Computed values

| compound | space group | case | method | remark | result | lab value |
|---|---|---|---|---|---|---|
| NaZn3Al | P6/mmm | - | r2SCAN meta-GGA | doubtful | density of states within about 0.2 eV of the Fermi level 0.302 states/eV per atom | - |
| tetragonal GeSn$_{5}$ | I$\bar{4}$m2 | at 1 GPa | DFT (PBEsol) | doubtful | density of states within about 0.2 eV of the Fermi level 0.084 states/eV per atom | - |
| orthorhombic ZrNiSi$_{2}$ | Pmn2$_{1}$ | -1.6% biaxial strain in the (001) plane | DFT-LDA | - | density of states within about 0.2 eV of the Fermi level 0.297 states/eV per atom; energy relative to the unstrained cell 6.939 meV/atom; mean in-plane stress, positive in tension -4.987 GPa | - |
| BaAs2 | P6/mmm | on the lattice of BaSi2 | DFT (PBE) | - | density of states within about 0.2 eV of the Fermi level 0.323 states/eV per atom | - |
| orthorhombic In$_{2}$GaNAs$_{2}$ | Imm2 | - | DFT (PBEsol) | - | density of states within about 0.2 eV of the Fermi level 0.111 states/eV per atom | - |
| cubic CuCoAl$_{2}$ | Fm$\bar{3}$m | - | r2SCAN meta-GGA | - | density of states within about 0.2 eV of the Fermi level 0.512 states/eV per atom; mean Fermi velocity 5.526 10⁵ m/s | - |
| monoclinic W$_{3}$HfSi$_{5}$ | Cm | - | optB88-vdW | - | density of states within about 0.2 eV of the Fermi level 0.351 states/eV per atom | - |
| cubic W$_{2}$Cu | Fm$\bar{3}$m | - | DFT (PBEsol) | - | density of states within about 0.2 eV of the Fermi level 0.856 states/eV per atom; mean Fermi velocity 4.583 10⁵ m/s | - |
| Sc6GaC2Bi | P4/mmm | +3% uniaxial strain along [001] | TPSS | - | density of states within about 0.2 eV of the Fermi level 0.523 states/eV per atom | - |
| orthorhombic AuSn$_{8}$Sb | C222 | +4.5% biaxial strain in the (100) plane, other dimensions held | DFT (PBEsol) | doubtful | density of states within about 0.2 eV of the Fermi level 0.540 states/eV per atom | - |
| monoclinic ordered Si$_{0.5}$Ge$_{0.125}$Sn$_{0.375}$ | P2 | +3% uniaxial strain along [010], other dimensions held | DFT (PBEsol) | - | density of states within about 0.2 eV of the Fermi level 0.048 states/eV per atom; energy relative to the unstrained cell 7.061 meV/atom; uniaxial stress, positive in tension 3.011 GPa | - |
| trigonal Ti$_{4}$Al$_{2}$CN | P$\bar{3}$m1 | +0.75% biaxial strain in the (0001) plane | DFT (PBE) | - | density of states within about 0.2 eV of the Fermi level 0.453 states/eV per atom; energy relative to the unstrained cell 1.169 meV/atom; mean in-plane stress, positive in tension 2.148 GPa | - |
| tetragonal ZnPbS$_{2}$ | P4mm | - | DFT-LDA | doubtful | density of states within about 0.2 eV of the Fermi level 0.144 states/eV per atom | - |
| rhombohedral Ti$_{2}$CN | R$\bar{3}$m | - | DFT (PBE) | - | density of states within about 0.2 eV of the Fermi level 0.339 states/eV per atom; mean Fermi velocity 5.863 10⁵ m/s | - |
| cubic Si$_{4}$Ge$_{3}$C | P$\bar{4}$3m | - | SCAN | - | density of states within about 0.2 eV of the Fermi level 0.039 states/eV per atom | - |
| monoclinic TiPtSe$_{4}$ | P2/m | at 4 GPa | PBE+D3(BJ) | doubtful | density of states within about 0.2 eV of the Fermi level 0.285 states/eV per atom | - |
| L10 NiFe | - | -4.5% biaxial strain in the (001) plane, other dimensions held | r2SCAN meta-GGA | - | density of states within about 0.2 eV of the Fermi level 0.490 states/eV per atom; mean Fermi velocity 5.844 10⁵ m/s; spin polarisation near the Fermi level -47.98 %; largest spin moment on one atom 2.755 μB; energy relative to the unstrained cell 71.91 meV/atom; mean in-plane stress, positive in tension -25.46 GPa | unstrained NiFe (alloy, Fm-3m): ordered moment = 2.6 μB (for Fe, neutron diffuse scattering) |
| monoclinic PtNiCu$_{2}$ | C2/m | - | RPBE | - | density of states within about 0.2 eV of the Fermi level 0.605 states/eV per atom; mean Fermi velocity 4.589 10⁵ m/s | - |
| monoclinic ordered Si$_{0.5}$Sn$_{0.5}$ | Cm | +2% biaxial strain in the (010) plane | DFT (PBEsol) | - | density of states within about 0.2 eV of the Fermi level 0.086 states/eV per atom; energy relative to the unstrained cell 7.667 meV/atom; mean in-plane stress, positive in tension 2.318 GPa | - |
| Heusler MnRh$_{2}$Ge | Fm$\bar{3}$m | - | LAK | - | density of states within about 0.2 eV of the Fermi level 0.251 states/eV per atom; mean Fermi velocity 6.522 10⁵ m/s; spin polarisation near the Fermi level 86.87 %; largest spin moment on one atom 3.895 μB | - |
| antiperovskite La3InN | Pm-3m | -3% biaxial strain in the (001) plane | r2SCAN meta-GGA | - | density of states within about 0.2 eV of the Fermi level 0.443 states/eV per atom; energy relative to the unstrained cell 25.09 meV/atom; mean in-plane stress, positive in tension -5.167 GPa | - |
| monoclinic TiVWGe$_{6}$ | P2 | +1.2% uniaxial strain along [010] | DFT (PBE) | - | density of states within about 0.2 eV of the Fermi level 0.480 states/eV per atom; energy relative to the unstrained cell 2.150 meV/atom; uniaxial stress, positive in tension 3.834 GPa | - |
| monoclinic PdCu$_{5}$ | C2/m | +1.6% biaxial strain in the (010) plane, other dimensions held | DFT (PBEsol) | - | density of states within about 0.2 eV of the Fermi level 0.324 states/eV per atom | - |
| Cd2Sn2SeTe3 | P4/mmm | - | DFT (PBE) | - | density of states within about 0.2 eV of the Fermi level 0.212 states/eV per atom | - |